DFT results

Compound, Space group, Case, experimental value, Functional, Remark, Result
In3GaPSb3, Pmm2, biaxially strained by +2.25% in the (001) plane, -, r2SCAN+D3(BJ)-ATM, -, volume 31.3 Å³/atom
TaNb3N4, P-6m2, -, -, PET-OMAD-S (machine-learned potential), -, bulk modulus 302 GPa
WVS2Se2, -, "2D form, cell parameters taken from WMoS2Se2", -, revPBE, -, density of states within about 0.2 eV of the Fermi level 0.412 states/eV per atom; spin polarisation near the Fermi level 5.07 %; largest spin moment on one atom 0.372 μB
GaY2BSb4, Pm, -, -, DFT-PBEsol, -, energy of formation -0.30 eV/atom
Hf5C2N3, I4/mmm, "ε_[001] = +1.2%, uniaxial", -, DFT-PBEsol, -, lattice constant a 3.202 Å; lattice constant c 22.99 Å; density 13.50 g/cm³; mean distance to the nearest neighbour 2.256 Å; shortest distance from C to its first shell of neighbours 2.246 Å; longest distance from C to its first shell of neighbours 2.325 Å
vacancy-ordered double perovskite cesium tellurium iodide, -, -, "optical gap 1.5 eV (powder, 300 K, UV-visible absorption onset)", DFT-HSE06, -, computed band gap 1.81 eV
NbSi4C5, I-4m2, "ε_[001] = +1%, uniaxial", -, GFN1-xTB (tight binding), -, computed band gap 0.00 eV
WMoS4, P2/m, -, -, WC, -, density of states within about 0.2 eV of the Fermi level 0.342 states/eV per atom
Cu3Zn2Al5, Cm, "ε_[001] = +1.2%, uniaxial", -, PET-OMAD-S (machine-learned potential), -, volume 14.6 Å³/atom
Al2SeS, -, "2D form, in-plane ε_xx = ε_yy = +1.5%", -, DFT-HSE06, -, computed smallest direct gap 3.479 eV
SnSi2, I-4m2, biaxially strained by +1.6% in the (110) plane, -, GW (G₀W₀@PBE), -, computed smallest direct gap 0.716 eV
WSSe, -, "2D form, in-plane ε_xx = ε_yy = +3%", -, GFN1-xTB (tight binding), without LO-TO splitting, top optical phonon 406 cm-1
W2TaSi6, C2/m, -, -, PET-OMat-S (machine-learned potential), -, bulk modulus 202 GPa
paraelectric lithium niobate, R-3c, "biaxially strained by +1.5% in the (11-20) plane, cell otherwise fixed", -, PET-OMat-S (machine-learned potential), -, "energy relative to the unstrained cell 5.212 meV/atom; mean in-plane stress, positive in tension 4.903 GPa"
SnCdO2, P4mm, -, -, PBE+D3(BJ), -, volume 17.0 Å³/atom
HfMoCN, P-6, -, -, LAK, doubtful: it includes the strain energy of another functional's geometry, energy of formation -0.68 eV/atom
indium(I) iodide, Cmcm, "ε_[010] = +0.8%, uniaxial", -, r2SCAN+D3(BJ), -, hole mass (harmonic mean over directions) 0.277 m_e
NiCu2Al, R3m, -, -, EAM (force field), doubtful: it relaxed to a cell whose proportions differ from the given one's by over 8%, lowest optical phonon at the zone centre (negative if imaginary) 61.07 cm⁻¹
β-bismuth monoiodide, -, starting from C2/m structure 1, formation enthalpy -13.33 kcal/mol (298 K), MACE-MPA-0 (machine-learned potential), doubtful: it includes the strain energy of another functional's geometry, energy of formation -0.41 eV/atom
tin disulfide, -, "2D form, uniaxially strained by +2% along a shortest lattice vector", -, r2SCAN+D3(BJ), -, electron affinity 5.30 eV
MgZnO2, P-4m2, -1% biaxial strain in the (001) plane, -, rigid-ion Morse (force field), -, volume 11.8 Å³/atom
Ag5PS4Cl2, Amm2, biaxially strained by +0.8% in the (010) plane, -, DFT (LDA), -, computed smallest direct gap 1.598 eV
ZrPdSe4, P2/m, +2.4% uniaxial strain along [001], -, rev-vdW-DF2, -, longest distance from Se to its first shell of neighbours 2.699 Å; mean transverse strain -0.729 %
lithium nickel oxide, P4/mmm, -, -, vdW-DF, -, density of states within about 0.2 eV of the Fermi level 0.766 states/eV per atom; mean Fermi velocity 3.278 10⁵ m/s; shear modulus (Hill average) 85.20 GPa; Young's modulus (Hill average) 214.8 GPa; elastic constant C11 216.0 GPa; elastic constant C12 112.3 GPa
In2GaAs3, P3m1, P3m1 order with 17% unlike pairs, -, DFT-PBE, -, energy relative to the P3m1 order with 33% unlike pairs 0.018 meV/atom
K2BaSi4, Ima2, biaxially strained by +1.5% in the (001) plane, -, DFT-PBE, -, computed band gap 1.19 eV
Rb2FeZn4Sb4, Cmcm, -, -, DFT-PBE, -, volume 26.8 Å³/atom
Ga3InN4, P3m1, -, -, PET-MAD-S 1.6 (machine-learned potential), -, energy of formation -0.48 eV/atom
SrPbSbI, R3m, -, -, GLLB-SC, -, hole mass (harmonic mean over directions) 0.593 m_e
Li8HfO6, R-3, -, -, MACE-MPA-0 (machine-learned potential), -, volume 9.1 Å³/atom
HfTaAlC, P-3m1, -, -, PET-OMat-S (machine-learned potential), -, elastic constant C44 112.6 GPa; Poisson's ratio (Hill average) 0.226; longitudinal speed of sound in a polycrystal 5.254 km/s; transverse speed of sound in a polycrystal 3.124 km/s; elastic Debye temperature 412.5 K
InGaAlAs3, P3m1, [0001]–[11-20] shear strain: +1.8%, -, DFT-PBE, -, energy relative to the unstrained cell 0.761 meV/atom; shear stress 0.530 GPa